Computed values

According to HSE06, rock-salt PbTe (Fm-3m) (+0.8% biaxial strain in the (111) plane) has a calculated Eg^dir of 1.017 eV. Experimentally, unstrained PbTe (rocksalt, Fm-3m) has a smallest direct gap of 0.32 eV (300 K).
At the HSE06@PBE level, I2SSb2Se (Pmn21, #31) shows a calculated Eg^dir of 2.140 eV.
According to HSE06, AlCu2GaO4 (P2/m, #10) (keeping the Cu2InAlO4 lattice) has a calculated Eg^dir of 2.600 eV.
According to HSE06@PBE, WMo3S6Se2 (Cm) (at 3 GPa) has a calculated Eg^dir of 1.904 eV.
At the HSE06@PBE level, CaHfO6SnSr (F-43m, #216) shows a calculated Eg^dir of 5.624 eV.
At the PBEsol level, S2SeSn3 (Immm, #71) (remark: doubtful: the gap is so narrow that the bands may be crossed or inverted) shows a calculated Eg^dir of 0.066 eV.
At the HSE06 level, CdZnO2 (P3m1) shows a calculated Eg^dir of 1.503 eV.
According to GW (G₀W₀@PBE), layered LiCoO2 (R-3m) has a calculated Eg^dir of 1.907 eV.
According to PBEsol, a 2D sheet of GeI2 has a calculated Eg^dir of 2.459 eV.
At the PBEsol level, BeSeTeZn (P3m1, #156) (biaxially strained by +3% in the (0001) plane) shows a calculated Eg^dir of 1.252 eV.
According to HSE06@PBE, Mg3HgF8 (Pmmm) has a calculated Eg^dir of 5.142 eV.
At the LDA level, Br3IMg2 (P3m1, #156) (external pressure of 1 GPa) shows a calculated Eg^dir of 2.764 eV.
According to PBE, HfO8Zr3 (C222, #21) (biaxially strained by +3% in the (100) plane) has a calculated Eg^dir of 4.014 eV.
According to optB88-vdW, 2H-Te2W has a calculated Eg^dir of 0.918 eV.
At the PBE level, Al4AsP2Sb (Cm, #8) shows a calculated Eg^dir of 0.912 eV.
According to HSE06@PBE, cubic F3MgRb has a calculated Eg^dir of 9.285 eV.
According to r2SCAN, AlGa5Sb6 (Pm, #6) has a calculated Eg^dir of 0.652 eV.
At the HSE03 level, stishovite (SiO2) (P42/mnm) (at 9 GPa) shows a calculated Eg^dir of 7.302 eV. As measured, SiO2 (P42/mnm) at ambient pressure has an optical gap of 8.75 eV (single crystal, 290 K, optical absorption threshold).
According to HSE06@PBE, LiKBr2 (P4/mmm) has a calculated Eg^dir of 4.352 eV.
According to TASK, HgMg2S4Zn (Cm, #8) (keeping the Mg2HgZnSe4 lattice) has a calculated Eg^dir of 2.474 eV.
At the HSE06@PBE level, trirutile MgO6Ta2 shows a calculated Eg^dir of 4.831 eV. In the lab, MgO6Ta2 (P42/mnm) shows a band gap of 4.28 eV (absorption edge in optical transmission).
According to PBE, HfO6Pb2Zr (P4mm, #99) (biaxially strained by +0.5% in the (001) plane) has a calculated Eg^dir of 2.625 eV.
At the LDA level, MgO2Sn (P4mm, #99) shows a calculated Eg^dir of 2.006 eV.
At the mBJ level, InNaS2 (R-3m, #166) (under biaxial strain of +3% in the (0001) plane, other dimensions fixed) shows a calculated Eg^dir of 3.301 eV.
At the GW (G₀W₀@PBEsol) level, As2Ga3P (P3m1, #156) shows a calculated Eg^dir of 1.218 eV.
According to AM05, CO4Ti (F-43m, #216) has a calculated Eg^dir of 3.849 eV.
According to HSE03, a sheet of Bi2AlSbTe6 has a calculated Eg^dir of 1.116 eV.
According to HSE06@PBE, scheelite-type GeO4Zr (biaxially strained by +1.2% in the (110) plane) has a calculated Eg^dir of 6.044 eV.
At the HSE06@PBE level, CaCdO2 (P4/mmm, #123) (biaxially strained by +3.6% in the (001) plane) shows a calculated Eg^dir of 2.427 eV. Experiment gives unstrained Cd0.5Ca0.5O (alloy, Fm-3m) an optical gap of 2.83 eV.
According to HSE06@PBE, 6H-SZn (P63mc, #186) (biaxially strained by -3% in the (0001) plane) has a calculated Eg^dir of 3.228 eV. In experiments on unstrained SZn (6H, P63mc), the band gap is 3.84 eV.
According to GLLB-SC, Ba2HfO4 (I4/mmm, #139) has a calculated Eg^dir of 6.528 eV.
At the HSEsol level, chalcopyrite AgGaSe2 (keeping the NaGaSe2 lattice) shows a calculated Eg^dir of 0.990 eV. Measurements on unstrained AgGaSe2 (chalcopyrite, I-42d) find a band gap of 1.74 eV (direct).